DFT results

[PW91] trigonal ordered Hf₀.₅Ti₀.₅N (space group P-3m1, no. 164), in the unit cell of HfMoN₂: density of states at the Fermi level = 0.562 states/eV per atom, mean Fermi velocity = 4.044 10⁵ m/s
[PET-OMat-S (machine-learned potential)] hexagonal NbZr₂C (space group P6₃/mmc, no. 194): lowest optical phonon at the zone centre (negative if imaginary) = 29.65 cm⁻¹
[SevenNet-l3i5 (machine-learned potential)] rhombohedral Cu₃AgO₂ (space group R-3m, no. 166) (remark: doubtful: it relaxed to a cell whose proportions differ from the given one's by over 8%): lowest optical phonon at the zone centre (negative if imaginary) = 35.82 cm⁻¹
[LDA] rhombohedral LaKO₂ (space group R-3m, no. 166), +3.6% (10-10) biaxial strain: lattice constant a = 3.641 Å, lattice constant c = 18.79 Å, density = 4.722 g/cm³, mean distance to the nearest neighbour = 2.507 Å, shortest distance from K to its first shell of neighbours = 2.814 Å, longest distance from K to its first shell of neighbours = 2.921 Å; vs experiment: unstrained LaKO2 (R-3m): a = 3.7, c = 18.71 Å (diffraction); unstrained LaKO2 (α-NaFeO2 type, R-3m): density 4.72 g/cm³ (X-ray density)
[r2SCAN] RuCoNi (space group C2/m), +1.5% uniaxial strain along [010]: volume = 11.9 Å³/atom
[r2SCAN] rhombohedral ordered Sc₀.₅In₀.₅N (space group R-3m, no. 166), pressurized to 8 GPa: static dielectric constant = 33.5
[PET-OMAD-S (machine-learned potential)] SnSi3O8 (space group P2/m), -1.5% uniaxial strain along [001]: energy relative to the unstrained cell = 1.530 meV/atom, uniaxial stress, positive in tension = -3.726 GPa
[mBJ] monoclinic SiO₂ (space group C2/c, no. 15): computed smallest direct gap = 8.448 eV; vs experiment: SiO2 (P42/mnm): optical gap 8.75 eV (single crystal, 290 K, optical absorption threshold)